crystal	space group	case	measured	theory	remark	volume [Å³/atom]
Al3NiRu2	P-3m1	-	-	LDA	-	12.4
Ga7NP3Bi3	R3m	-	-	GGA-PBEsol	-	23.3
TaNbSi3C5	P3m1	-	-	r²SCAN+SOC	-	11.9
BSi2As	I-42d	-	-	PET-OMAD-S (machine-learned potential)	-	16.1
FeSi	Pm-3m	+3% biaxial strain in the (001) plane	-	GGA-PBEsol	-	10.6
NbCrC2	P4/mmm	-	-	HISS	-	10.3
Al3PdSr	Fmm2	-	-	HSE03	-	21.0
RhNb3	Pm-3n	uniaxial strain ε = +1% along [110]	unstrained RhNb3 (Pm-3n): volume 16.73 Å³/atom (diffraction)	optPBE-vdW	-	17.3
CuRh2Ir2	Cm	-	-	SOGGA	-	13.2
BiPb2Cd2As3	C2	-	-	HSE	-	32.0
ZrAuLi	I4mm	-	-	SevenNet-0 (machine-learned potential)	doubtful: it relaxed to a cell whose proportions differ from the given one's by over 8%	17.9
Co2AuLa	R3m	-	-	r²SCAN	-	19.7
Be4Si3CN8	C2	uniaxial strain ε = -1.2% along [001]	-	GGA-PBEsol	-	8.0
LiLaO2	R-3m	-	-	optPBE-vdW	-	18.2
Au2HgSiS4	I-42m	-	-	WC	-	21.7
Fe2Na2OS2	I4/mmm	-	-	CHGNet 0.3.0 (machine-learned potential)	-	16.7